Calculated properties

BiO₆SbSr₂ [R3̄], under an applied pressure of 8 GPa | vdW-DF-cx | calculated minimum direct band gap: 3.003 eV
La3PdAl3Si2 [P-62m] | DFT (r2SCAN) | room-temperature resistivity: 123 μΩ cm
Mg2CdZn2S5 [I-4m2] | DFT (PBEsol) | conduction-band effective mass: 0.20 m_0
Na₂Pt₃Se₄ [Fmmm] | PET-OMat-S (machine-learned potential) (remark: doubtful: it relaxed to a cell whose proportions differ from the given one's by over 8%) | average volume per atom: 24 Å³/atom
AsGa₂In₂Sb₃ [Pmm2], biaxial ε∥ = +2%, (100) plane | SG4 | E(ε) − E(0): 6.744 meV/atom | mean in-plane stress (negative in compression): 1.877 GPa
CoSiY [P4/nmm] | DFT (r2SCAN) | average volume per atom: 17 Å³/atom
BiGaS₃ [P2₁/m] | PBE0 | calculated band gap Eg: 2.9 eV
Sc4SSe5 [C2/m] | DFT (PBEsol) (remark: without LO-TO splitting) | maximum zone-center phonon frequency (no LO-TO splitting): 309 cm-1
Pb₂S₃Sn [Immm] | MACE-MPA-0 (machine-learned potential) | average volume per atom: 27 Å³/atom
BaCaNb₂O₆ [Fm3̄m], under an applied pressure of 7.5 GPa | DFT (r2SCAN) | length of lattice vector a: 8.004 Å | mass density: 5.949 g/cc | mean nearest-neighbour distance: 2.167 Å | average of the 12 shortest interatomic distances from the Ca site: 2.830 Å
TaTiW₂ [Imm2], in the TaW₂Mo lattice | DFT (LDA) | N(E) within ~0.2 eV of EF: 0.893 states/eV per atom | average Fermi velocity: 4.384 10⁵ m/s
AuInSn [R3̄m] | DFT (r2SCAN) | average volume per atom: 24 Å³/atom
SrAg2SiS4 [I222], on the lattice of BaAg2SiS4 | DFT (r2SCAN) (remark: without LO-TO splitting) | maximum zone-center phonon frequency (no LO-TO splitting): 499 cm-1
HfTi2S5Se [P3m1] | HSE06+D3(BJ) (remark: doubtful) | calculated band gap Eg: 0.3 eV
As₂Ga₃InP₂ [Amm2] | TPSS (remark: doubtful: it includes the strain energy of another functional's geometry) | formation enthalpy: -0.3 eV atom⁻¹
scheelite-type barium molybdate | PET-OMat-S (machine-learned potential) | average volume per atom: 17 Å³/atom [observed: volume = 16.67 Å³/atom (298 K, diffraction)]
CuGa₂LiS₃Se [P1] | DFT (PBEsol) | conduction-band effective mass: 0.19 m_0
cubic TiS2 [Fd-3m] | DFT (LDA) | average volume per atom: 18 Å³/atom [observed: TiS2 (C2/m): volume = 39.12 Å³/atom (diffraction)]
In₂La₅N₂Ti [I4/mmm] | hybrid DFT (HSE06) | average volume per atom: 25 Å³/atom
Hf3Nb5Ru4 [I4/mmm], +1% uniaxial strain along [001] | SevenNet-l3i5 (machine-learned potential) | average volume per atom: 18 Å³/atom
CdMg₂Te₅Zn₂ [R3m] | DFT (r2SCAN) | conduction-band effective mass: 0.14 m_0
Co₂O₆SbSc [R3] | PET-OMat-S (machine-learned potential) (remark: not the ground state) | average volume per atom: 11 Å³/atom
Co₂ScZr [Fm3̄m] | PBEsol+DMFT | largest screened d-shell local moment in the paramagnetic phase: 0.356 Bohr magnetons | maximum short-time (τ = 0) d-shell moment: 1.451 Bohr magnetons | QP mass enhancement: 1.601
Co₂NbRu [P4/mmm], +4.5% [001]/[110] shear strain | DFT (r2SCAN) | N(E) within ~0.2 eV of EF: 0.911 states/eV per atom | average Fermi velocity: 3.532 10⁵ m/s | E(ε) − E(0): 14.11 meV/atom | tangential stress: 7.992 GPa